Calculated properties

1. cubic Li3 Tl1 in Fm3̄m, +0.5% (111) biaxial strain: HSE06 calculated band gap 0.0 eV
2. Y2Sc2AlN5 in R3m: r2SCAN+rVV10 calculated band gap 0.5 eV
3. tetragonal La1 O4 V1 in P4/nbm, under 1.5 GPa pressure: HSE06 calculated band gap 4.1 eV; vs experiment: La1 O4 V1 (monoclinic monazite, P21/c) at ambient pressure: band gap 3.5 eV (powder)
4. RbLiO2 in P63/mmc: LDA calculated band gap 1.5 eV
5. cubic Al1 Cu1 Pd1 Rh1 in F4̄3m: HSE06 calculated band gap 0.0 eV
6. orthorhombic Ca2 S4 Th1 in Cmmm: r2SCAN+D3(BJ)-ATM calculated band gap 2.7 eV
7. LaAgO3 in R-3c, on the lattice of LaCuO3: r2SCAN+D3(BJ) calculated band gap 0.0 eV
8. tetragonal Ge1 Y1 Zn2 in P4/mmm: LDA calculated band gap 0.0 eV
9. monoclinic Ca1 Pd3 Si6 Sr2 in C2/m: HSE06 calculated band gap 0.0 eV
10. orthorhombic Nb2 Ru1 in Fmmm: HSE06 calculated band gap 0.0 eV
11. trigonal Nb2 Re1 S8 Zr1 in P3m1, +0.8% (0001) biaxial strain: HISS calculated band gap 0.0 eV
12. tetragonal ordered Mg₀.₇₅Zn₀.₂₅Se in I4̄2m: DSH calculated band gap 4.1 eV
13. Na2PdC2 in P-3m1, -1.2% uniaxial strain along [0001]: HSE12s (remark: doubtful: the k-points may have missed a band edge, or a crossing of bands) calculated band gap 1.7 eV; vs experiment: unstrained Na2PdC2 (P-3m1): smallest direct gap 2.09 eV (powder, diffuse reflectance)
14. trigonal H6 Na1 Rb2 Rh1 in P3̄m1: DD-RSH-CAM calculated band gap 6.4 eV
15. 1T-NbSe₂ in P3̄m1, +0.75% strain applied along the [11̄00] axis: vdW-DF-cx calculated band gap 0.0 eV; vs experiment: unstrained NbSe2 (trigonal prismatic polymorph): band gap 0 eV (a metal, no gap)
16. cubic Ni1 Pd1 Si1 Ti1 in F4̄3m: HSE06 calculated band gap 0.0 eV
17. CdScS2 in R-3m, on the lattice of MgScS2: PBEsol calculated band gap 0.0 eV
18. monoclinic Ag2 Bi1 Sb1 Se4 in P2/m: SCAN0 calculated band gap 1.0 eV
19. fluorite-type SiO₂: DD-PBE0 calculated band gap 4.1 eV; vs experiment: SiO2 (quartz, P3121): band gap 9.0 eV (approximate)
20. ScCo3C in Pm-3m, on the lattice of ScRh3C: LDA calculated band gap 0.0 eV
21. rhombohedral Au2 Ba1 In1 in R3̄m: HSE06 calculated band gap 0.0 eV
22. tetragonal Ag1 Nb3 Ru4 in I4/mmm, keeping the Nb₃Ru₄Cu lattice: r2SCAN+SOC calculated band gap 0.0 eV
23. trigonal Hf1 Ru3 Ta1 Ti1 in P3m1: HSE06 calculated band gap 0.0 eV
24. monoclinic Se2 Zr1 in P2₁/m, keeping the ZrS₂ lattice: HISS calculated band gap 1.2 eV; vs experiment: unstrained Se2 Zr1 (1T, P-3m1): band gap 1.2 eV
25. tetragonal Al2 S2 Te1 in I4₁md: MS1 calculated band gap 3.2 eV
26. orthorhombic Pt1 Rb2 S2 in Immm: PBEsol calculated band gap 1.2 eV
27. In2AlP2As in Cm: LDA calculated band gap 0.9 eV
28. monoclinic Sb2 Te3 in Cm: HISS calculated band gap 0.4 eV; vs experiment: Sb2 Te3 (phase not stated): band gap 0.3 eV (thermal gap, slowly crystallized samples; zero gap also reported)
29. orthorhombic Nb in Fddd, under 9 GPa pressure: HSE06 calculated band gap 0.0 eV; vs experiment: Nb (Im-3m) at ambient pressure: band gap 0 eV (a metal, no gap)
30. HfZr3Se6Te2 in P3m1: HSE06+D3(BJ) calculated band gap 0.0 eV
31. tetragonal Au1 Ca3 Sn2 in P4/mmm: r²SCAN calculated band gap 0.0 eV
32. rhombohedral As1 Hg1 P1 in R3m: HISS calculated band gap 0.7 eV